Na3HoSi2O7 (P63/m): calculated and measured properties

Volume. Calculations give 13.42 Å³/atom with r2SCAN meta-GGA. Experiment gives 13.59 Å³/atom (294 K, diffraction).